## N1 Pt1 Ti3 [Pm-3m]
HSE06 results
formation energy: -1.37 eV/atom

## Ta2CrMn3 [R-3m]
PBEsol results
elastic constant C13: 182.6 GPa
elastic constant C33: 389.7 GPa
elastic constant C44: 80.88 GPa
largest spin moment on one atom: 0.872 μB
Poisson's ratio (Hill average): 0.337
longitudinal speed of sound in a polycrystal: 5.474 km/s

## GaAl3N4 [C2/m], at 8 GPa
PBEsol results
lowest optical phonon at the zone centre (negative if imaginary): 204.7 cm⁻¹
mean lattice thermal conductivity at 300 K: 32.21 W/(m K)
mean lattice thermal conductivity at 300 K with a single isotope of each element: 32.49 W/(m K)

## tetragonal CsAgCl₂
MACE-MPA-0 (machine-learned potential) results
volume: 33.6 Å³/atom
experimental value: CsAgCl2 (Cmcm): volume = 29.84 Å³/atom (diffraction)

## S2 Se1 Te1 Ti2 [P3m1]
LDA results
volume: 20.2 Å³/atom

## VSb2 [I4/mcm], -3% biaxial strain in the (110) plane
LDA results
lowest optical phonon at the zone centre (negative if imaginary): 106.9 cm⁻¹

## Mo3 Nb5 [P4/mmm]
PBEsol results
resistivity at 300 K: 6.6 μΩ cm

## Al7 Ga1 Sb8 [P3m1]
LDA results
remark: doubtful: it includes the strain energy of another functional's geometry
formation energy: -0.18 eV/atom

## Al1 Au2 Cd1 [P4/mmm]
r2SCAN results
density: 12.53 g/cm³
mean distance to the nearest neighbour: 2.860 Å
lattice constant a: 4.918 Å
lattice constant c: 2.921 Å
mean distance from the Cd site to its 8 nearest neighbours: 2.860 Å

## Pb3Sb2S4Te2 [R-3m]
r2SCAN+rVV10 results
computed band gap: 0.41 eV

## Mg2Hg2Se3Te [R3m], +2% biaxial strain in the (11-20) plane
MACE-MPA-0 (machine-learned potential) results
energy relative to the unstrained cell: 5.056 meV/atom
mean in-plane stress, positive in tension: 1.303 GPa

## MgNbI4 [R-3m]
SCAN+rVV10 results
remark: doubtful: a missing or small moment may come from starting with too little spin, or none
density of states within about 0.2 eV of the Fermi level: 0.450 states/eV per atom

## Cs1 Hg1 Na1 Se2 [I-4m2]
HSE06 results
formation energy: -0.93 eV/atom

## Y3NiCu2Al3 [P-62m]
MACE-MPA-0 (machine-learned potential) results
formation energy: -0.53 eV/atom

## Mg2Y6Ga3Si [I4mm]
LDA results
formation energy: -0.47 eV/atom

## chalcopyrite CuInSe2 [I-42d]
r2SCAN results
lattice constant a: 5.803 Å
lattice constant c: 11.67 Å
density: 5.683 g/cm³
mean distance to the nearest neighbour: 2.472 Å
shortest distance from Cu to another atom: 2.422 Å
experimental value: a = 5.78, c = 11.62 Å, density = 5.65 g/cm³ (298 K)